Simulation summary

formula  symmetry  case  functional  remark  result  expt.
niobium oxide (Nb2O5)  Pmmn, #59  -  DFT-PBEsol  -  volume 13.9 Å^3/atom  Nb2O5 (C2/c): volume = 11.91 Å³/atom (diffraction)
silver sodium oxide (AgNa3O2)  R-3m, #166  -  AM05  doubtful  hole conductivity effective mass (directional harmonic mean) 2.886 m_0  -
barium cobalt oxide (Ba2Co2O5)  Ima2, #46  -  DFT (r2SCAN)  -  magnetic moment 0.06 Bohr magnetons per atom  -
Ag3AsSe3  R3c, #161  ε_biax = +1% in the (0001) plane  DFT-PBEsol  -  length of lattice vector a 11.45 Å; cell parameter along the c axis 8.270 Å; D_calc 6.741 g/cc; average nearest-neighbor distance ⟨d_NN⟩ 2.500 Å; minimum distance from Se to its nearest neighbors 2.457 Å; maximum first-shell Se–neighbour separation r_max 2.739 Å  unstrained Ag3AsSe3 (R3c): a = 11.299, c = 8.759 Å (diffraction)
ordered W0.5Mo0.5S0.75Te1.25  Pm, #6  -  r2SCAN+rVV10  doubtful: it includes the strain energy of another functional's geometry  formation energy from the elements -0.43 eV per atom  -
hafnium platinum silicide (HfPtSi)  Pnma, #62  ε_biax = +0.5% in the (001) plane  PET-OMat-S+D3(BJ) (machine-learned potential)  -  strain energy E_s 0.919 meV atom⁻¹; half-trace of the in-plane stress tensor (compression negative) 1.842 GPa  -
SrCa2CO  P3m1  -  DFT-PBEsol  -  volume 24.6 Å^3/atom  -
GeSi7  I-42m  -  DFT-PBE  -  polycrystalline shear wave velocity 4.768 km s⁻¹; Θ_D (elastic) 570.6 K  -